{"compound": "cubic PdAgZnAl", "space_group": "P-43m", "method": "HSEsol", "calculated band gap [eV]": 0.00}
{"compound": "rhombohedral TaCr3S8", "space_group": "R-3m", "system": "up-up-down magnetic order", "method": "HSE", "calculated band gap [eV]": 0.00}
{"compound": "monoclinic C4H3BrN2", "space_group": "P21/c", "system": "pressure: 2 GPa", "method": "MS-B86bl", "calculated band gap [eV]": 3.30}
{"compound": "tetragonal Na2Lu2SbCl5", "space_group": "I4/mmm", "system": "pressure: 1 GPa", "method": "PBE0-1/3", "calculated band gap [eV]": 2.01}
{"compound": "Li4TiS4", "space_group": "I-42m", "method": "WC", "calculated band gap [eV]": 2.30}
{"compound": "monoclinic NbAs2", "space_group": "C2/m", "method": "PBE0", "remark": "doubtful", "calculated band gap [eV]": 0.53, "measured": "band gap = 0 eV (a metal, no gap)"}
{"compound": "tetragonal Mg2SnGeP4", "space_group": "I-4", "method": "HSE", "calculated band gap [eV]": 2.29}
{"compound": "N-Nb2O5", "space_group": "C2/m", "method": "GGA-PBEsol", "calculated band gap [eV]": 1.63, "measured": "Nb2O5 (phase not stated): band gap = 3.4 eV (approximate)"}